First-principles data

According to PET-OMAD-S+D3(BJ) (machine-learned potential), wurtzite AlSb has an elastic tensor component C44 of 23.56 GPa, a ν (Hill average) of 0.284, a polycrystalline longitudinal elastic wave velocity v_l of 4.561 km/s, a v_t (polycrystal) of 2.505 km/s and a Θ_D (elastic) of 273.2 K. In experiments on AlSb (F-43m), the Poisson's ratio is 0.268 (isotropic average of measured elastic constants), the longitudinal speed of sound is 4.91 km/s, the transverse speed of sound is 2.84 km/s and the Debye temperature is 292 K (referred to 0 K).
According to DFT (PBEsol), Sc2As in P4/nmm has a mean density of states in a window of roughly ±0.4 eV centred on E_F of 0.772 states/eV per atom.
At the r2SCAN meta-GGA level, Ca2AlGeAs in P-1 shows a calculated E_gap (HOMO-LUMO) of 0.173 eV.
According to HSE06 hybrid DFT, N substituting for O in K2LaO6I in Fm-3m (16.7% N) has a calculated largest E_g near the Fermi energy of 2.005 eV, a calculated E_gap (HOMO-LUMO) of 0.000 eV, a total spin magnetic moment of the cell of 1 μB and a largest atomic spin magnetic moment of 0.731 μB.
According to HSE06 hybrid DFT, the Mg_{Ga} defect (site 1 of 3) in Ga3Al5N7As in Cm (on 1 of 6 sublattice sites) (remark: doubtful: the cell isn't fully relaxed) has a ΔE_sub of -0.7 eV.
At the BLYP level, the Al_{Ta} defect in Ba3SrTa2O9 in P-3m1 (on 1 of 4 sublattice sites) shows a total spin magnetic moment of the cell of 2.001 μB and a largest atomic spin magnetic moment of 0.510 μB.
At the vdW-DF-cx level, Cs2HfBr5I in I4mm (remark: doubtful) shows a m_e* of 1.34 m_0.
At the r²SCAN+SOC level, SnSi5 in Cmc2_1 shows a mean density of states in a window of roughly ±0.4 eV centred on E_F of 0.047 states/eV per atom.